orthorhombic AGS; an optimally tuned hybrid with spin-orbit coupling; theoretical band gap: 2.8 eV [expt.: AgGaS2 (Pna21): band gap 2.7 eV (nanostructure, 295 K, optical absorption)]
Ba24VSi7O40 [I-4m2, no. 119]; r²SCAN0; density ρ: 5.82 g cm⁻³; decomposition energy (negative if stable): 1 meV per atom